DFT results

At the r2SCAN+rVV10 level, half-Heusler HfCoSb in F$\bar{4}$3m, cubic shows a bulk modulus B$_0$ of 157 GPa.
According to r2SCAN+rVV10, YAP (yttrium orthoaluminate) has a modulus of elasticity in shear (isotropic) of 127 GPa, an isotropic Young's modulus of 319 GPa, an effective isotropic Poisson ratio of 0.251, a single-crystal elastic constant C11 of 321 GPa, a single-crystal elastic constant C12 of 138 GPa and a single-crystal elastic constant C13 of 135 GPa.
According to DFT-LDA, rock-salt LaTe in Fm-3m has a unit-cell edge length a of 6.344 angstrom. In experiments on it, a = 6.429 Å (NaCl type).
According to DFT-LDA, MnP-type palladium monogermanide has a unit-cell edge length a of 5.684 angstrom, a unit-cell edge length b of 3.534 angstrom and a unit-cell edge length c of 6.146 angstrom. In the lab, PdGe (Pnma) shows a = 5.8, b = 3.5 Å (powder, X-ray diffraction, on the paper's own axes).
At the SCAN level, CsCl-type YAu shows a V/N of 22.6 Å^3/atom. Experimentally, it has a volume of 22.54 Å³/atom (diffraction).
According to r2SCAN meta-GGA, zincblende indium(III) antimonide in F$\bar{4}$3m, cubic has a V/N of 35.2 Å^3/atom. Experimentally, InSb (F-43m) has a volume of 34.12 Å³/atom (diffraction).
According to GGA-PBE, monoclinic Ca$_2$AlNbO$_6$ in P2$_1$/c, monoclinic has a total (electronic + ionic) dielectric constant of 27.2. As measured, Ca2AlNbO6 (P21/c) has a static permittivity of 27 (ceramic, at 7.02 GHz).
According to rev-vdW-DF2, β-potassium hexafluoroaluminate has a formation energy of -3.30 eV/atom. Experimentally, K3AlF6 (tetragonal, I41/a) has a formation enthalpy of -3326.3 kJ/mol (298 K).
According to vdW-DF-cx, fluorite-type lanthanum dihydride in Fm$\bar{3}$m, cubic has a formation energy of -0.66 eV/atom. When it is measured, the formation enthalpy is -48.3 kcal/mol, or -0.698 eV/atom (298 K).
According to GGA-PBEsol, inverse spinel cobalt ferrite in Imma, orthorhombic has a V/N of 9.9 Å^3/atom.
At the DFT-LDA level, gadolinium aluminate perovskite in Pnma, orthorhombic shows a total (electronic + ionic) dielectric constant of 19.1. Measurements on it find a static permittivity of 19.5 (orthorhombic, microwave frequencies).
At the HSE06 with spin-orbit coupling level, Pb3(B3O7)(NO3) in Pnma (on the HSE06 structure) shows a calculated E$_g$ (direct) of 4.32 eV.